Computed values

Calculations on trigonal SnAsF (No. 156) (pressurized to 2 GPa) with rev-vdW-DF2 yield a lattice constant a of 3.976 Å, a lattice constant c of 4.449 Å, a density of 5.798 g/cm³, a mean distance to the nearest neighbour of 2.603 Å and a mean distance from the Sn site to its 6 nearest neighbours of 2.605 Å.

With DFT-LDA, we obtain for monoclinic InAl3PAs3 (No. 6) a volume of 22.8 Å³ per atom.

Calculations on trigonal WTi3Se5Te3 (No. 156) (pressurized to 1 GPa) with GGA-PBE yield a density of states within about 0.4 eV of the Fermi level of 0.529 states/eV per atom.

With GGA-PBE, we obtain for trigonal MgCdSTe (No. 156) (remark: without LO-TO splitting) a highest zone-center phonon frequency of 333 cm⁻¹.

Calculations on orthorhombic InAg3O2 (No. 51) with LAK yield a density of states within about 0.4 eV of the Fermi level of 0.127 states/eV per atom.

With GGA-PBEsol, we obtain for rhombohedral Hf4TaC5 (No. 166) (+2% biaxial strain in (10-10), no Poisson relaxation) (remark: doubtful) an energy relative to the unstrained cell of 19.13 meV/atom.

With GGA-PBEsol, we obtain for rhombohedral NiCoO2 (No. 166) (remark: doubtful) a density of states within about 0.2 eV of the Fermi level of 0.444 states/eV per atom and a mean Fermi velocity of 2.290 10⁵ m/s.

With DFT-LDA, we obtain for CdI2-type MnI2 (pressurized to 8 GPa) (remark: not the ground state) a largest spin moment on one atom of 4.260 μB. Measurements on MnI2 (hexagonal, P-3m1) at ambient pressure find an ordered moment of 4.6 μB (for Mn, neutron diffraction).

With GGA-PBE, we obtain for orthorhombic SrLuCuS3 (No. 63) a formation energy of -1.66 eV per atom.

Calculations on orthorhombic PbSrTi2O6 (No. 25) with SevenNet-0 (machine-learned potential) yield a lowest optical phonon at the zone centre (negative if imaginary) of 70.50 cm⁻¹.

With GGA-PBE, we obtain for Sn3SiGe4 (Amm2) (-0.8% uniaxial strain along [001]) a longest distance from Sn to its first shell of neighbours of 2.788 Å and a mean transverse strain of 0.246 %.

Calculations on monoclinic Si5GeP8 (No. 6) with PET-OMat-S (machine-learned potential) yield a formation energy of 0.02 eV per atom.

Calculations on RuIrSi4 (P4/mmm) with r²SCAN yield a density of states within about 0.2 eV of the Fermi level of 0.541 states/eV per atom.

With HSE06@PBE, we obtain for rhombohedral Cd2SnSiO6 (No. 146) (-3.6% biaxial strain in (10-10), no Poisson relaxation) a calculated smallest direct gap of 3.812 eV.

Calculations on alpha-Tl with PET-OMat-S (machine-learned potential) yield a shear modulus (Hill average) of 2.49 GPa, a Young's modulus (Hill average) of 7.27 GPa, an elastic constant C11 of 30.39 GPa, an elastic constant C12 of 26.40 GPa, an elastic constant C13 of 25.84 GPa and an elastic constant C33 of 36.60 GPa. As measured, it has a shear modulus of 2.71 GPa, a Young's modulus of 7.9 GPa (293 K, low reliability), a C11 of 40.8 GPa (single crystal, 300 K, ultrasonic pulse-echo), a C12 of 35.4 GPa (single crystal, 300 K), a C13 of 29 GPa (single crystal, 300 K, ultrasonic pulse-echo) and a C33 of 52.8 GPa (hexagonal, single crystal, 298 K, adiabatic).

Calculations on K4BiAsO5 (Amm2) with PBEsol+D3 yield a lowest optical phonon at the zone centre (negative if imaginary) of -61.67 cm⁻¹.